Q: What does DFT (r2SCAN) give for Ir$_{2}$SiO$_{6}$ (space group P4$_{2}$22)?
A: The density ρ is 8.50 g/cm^3, the formation energy with respect to competing phases is 303 meV atom⁻¹, the cohesive energy (E$_{coh}$) is 5.33 eV per atom and the electronic density of states at the Fermi level N(E$_{F}$) is 0.27 per eV per atom.

Q: What does DFT (r2SCAN) give for Co4Rh5Pt (space group Amm2)?
A: The maximum on-site magnetic moment is 2.24 μB, the μ$_{0M}$ is 1.13 T, the absolute spin polarisation at the Fermi level is 35 % and the lowest energy among non-FM spin configurations, referenced to FM is 64 meV per magnetic atom.

Task: estimate the DFT (r2SCAN) result for VSi17N24 (space group Pm) (remark: the magnetic order is undecided).
Answer: total magnetic moment per atom 0.02 μ_B/atom

Q: What does a learned potential, on a structure that the potential relaxed and DFT didn't give for Rh$_{3}$PtIn$_{2}$Sb$_{2}$ (space group Pm)?
A: The volume of the MLFF-optimized structure without DFT optimization is 18.56 Å^3/atom, the energy of formation ΔE$_{f}$ from a machine-learned interatomic potential at the geometry optimized with that potential rather than DFT is -0.494 eV per atom and the machine-learned force field energy above the hull of competing phases (MLFF-optimised geometry, not optimised by DFT) is 61 meV atom⁻¹.

Q: What does r2SCAN+U give for FeO (space group C2/c)?
A: The altermagnetic (AM) stabilisation energy ΔE = min(E$_{non}$-AM) − min(E$_{AM}$) is -6.7 meV per magnetic atom.

Task: estimate the DFT (r2SCAN) result for SrCaMoTe4 (space group P-1).
Answer: formation enthalpy -1.19 eV per atom

Q: What does DFT (r2SCAN) give for FeSi (space group P4/mmm)?
A: The mean atomic volume is 11.0 Å^3/atom.

Q: What does DFT (r2SCAN) give for La5YGe4 (space group Cc) (remark: the magnetic order is undecided)?
A: The total magnetic moment per atom is 0.03 μ_B/atom.

Task: estimate the DFT (r2SCAN) result for Fe$_{2}$CoNi$_{3}$B$_{3}$ (space group Fmmm).
Answer: formation enthalpy -0.23 eV per atom

Task: estimate the DFT (r2SCAN) result for InTaO$_{2}$ (space group P2$_{1}$/m).
Answer: density ρ 7.77 g/cm^3, formation energy with respect to competing phases 69 meV atom⁻¹, cohesive energy (E$_{coh}$) 6.11 eV per atom and electronic density of states at the Fermi level N(E$_{F}$) 0.17 per eV per atom

Task: estimate the r2SCAN+U result for Cu$_{2}$As$_{2}$O$_{7}$ (space group C2/c).
Answer: total magnetic moment per atom 0.00 μ_B/atom

Q: What does DFT (r2SCAN) give for Ir$_{3}$Si$_{4}$ (space group Pnma)?
A: The mean atomic volume is 14.5 Å^3/atom.

Task: estimate the r2SCANh result for V$_{2}$MoO$_{6}$ (space group P4$_{2}$/mnm).
Answer: theoretical smallest direct gap 1.14 eV, density ρ 5.21 g/cm^3 and formation energy with respect to competing phases 15 meV atom⁻¹

Task: estimate the r2SCAN+rVV10 result for Co$_{5}$Al$_{2}$Te$_{3}$ (space group P$\bar{3}$m1).
Answer: mean atomic volume 16.6 Å^3/atom

Q: What does DFT (r2SCAN) give for PaNiSn (space group F$\bar{4}$3m)?
A: The shear modulus μ is 57 GPa and the modulus of elasticity in tension is 148 GPa.

Task: estimate the r2SCAN+rVV10 result for CuCo$_{2}$Se$_{3}$ (space group Pnma).
Answer: formation enthalpy -0.20 eV per atom

Task: estimate the DFT (r2SCAN) result for CrN (space group P6$_{3}$/mmc).
Answer: K$_{0}$ 265 GPa
Experimentally, CrN (Pnma) has a bulk modulus of 262 GPa (powder, 295 K, synchrotron XRD in a diamond-anvil cell).

Task: estimate the DFT (r2SCAN) result for UZnCaO5 (space group C2/m).
Answer: total magnetic moment per atom 0.00 μ_B/atom

Task: estimate the DFT (r2SCAN) result for pyrochlore Bi$_{2}$Ti$_{2}$O$_{7}$ (110) (remark: perhaps lowered by a distortion).
Answer: specific surface energy 0.76 J m⁻²

Task: estimate the DFT (r2SCAN) result for Ca$_{2}$Sb$_{2}$O$_{7}$ (space group P3$_{1}$21).
Answer: K$_{0}$ 153 GPa
In experiments on Ca2Sb2O7 (Imma), the bulk modulus is 154.6 GPa (295 K, high-pressure X-ray diffraction to 9.23 GPa).

Task: estimate the DFT (r2SCAN) result for Mn$_{3}$Ir$_{4}$Ge (11$\bar{2}$0) (space group P$\bar{6}$m2).
Answer: specific surface energy 2.12 J m⁻²

Q: What does LAK give for ZnSi$_{3}$P$_{2}$ (space group C2)?
A: The K$_{0}$ is 93 GPa.

Task: estimate the r2SCAN+U result for VO (space group C2/m).
Answer: maximum on-site magnetic moment 2.15 μB, μ$_{0M}$ 0.00 T and lowest energy among non-FM spin configurations, referenced to FM -450 meV per magnetic atom

Q: What does DFT (r2SCAN) give for Li$_{2}$Cr$_{3}$Si$_{3}$ (space group P6$_{3}$/mcm)?
A: The density ρ is 4.08 g/cm^3, the cohesive energy (E$_{coh}$) is 3.53 eV per atom and the electronic density of states at the Fermi level N(E$_{F}$) is 0.343 per eV per atom.

Q: What does r2SCAN+rVV10 give for Ru$_{2}$WO$_{7}$ (space group P2$_{1}$/c)?
A: The mean atomic volume is 11.4 Å^3/atom.

Task: estimate the DFT (r2SCAN) result for Mn3Be (space group Pm-3n).
Answer: formation enthalpy 0.07 eV per atom

Q: What does r2SCAN+U give for CuAuCrO5 (space group P21/m)?
A: The theoretical band-gap energy is 1.02 eV.

Q: What does DFT (r2SCAN) give for the (100) surface of PbBiOF3 (space group P4/nmm)?
A: The specific surface energy is 0.33 J m⁻².

Task: estimate the r2SCAN+rVV10 result for Bi4Se5 (space group P-3m1).
Answer: density ρ 7.69 g/cm^3, formation energy with respect to competing phases 4 meV atom⁻¹, cohesive energy (E$_{coh}$) 3.04 eV per atom and electronic density of states at the Fermi level N(E$_{F}$) 0.03 per eV per atom

Task: estimate the DFT (r2SCAN) result for Ag$_{7}$Zn$_{7}$Fe$_{3}$GaO$_{3}$F$_{27}$ (space group P3).
Answer: energy gain of noncollinear order over the lowest collinear state 17.7 meV per magnetic atom, energy gain of noncollinear order at fixed geometry 24.3 meV per magnetic atom, stabilisation energy of non-coplanar magnetic order with respect to the lowest-energy planar or collinear order 0.0 meV per magnetic atom, energy gain of the lowest magnetic state found (collinear or noncollinear) over the trial's own order 17.7 meV per magnetic atom, relative spin angle θ for the closest neighbors that are not collinear 120 deg and resultant moment per magnetic site with spin orientations relaxed 0.00 μB

Q: What does r2SCAN+rVV10 give for Sn$_{2}$RuSe$_{6}$ (space group R$\bar{3}$)?
A: The mean atomic volume is 25.2 Å^3/atom.

Task: estimate the DFT (r2SCAN) result for PdCuC (space group P3).
Answer: total magnetic moment per atom 0.00 μ_B/atom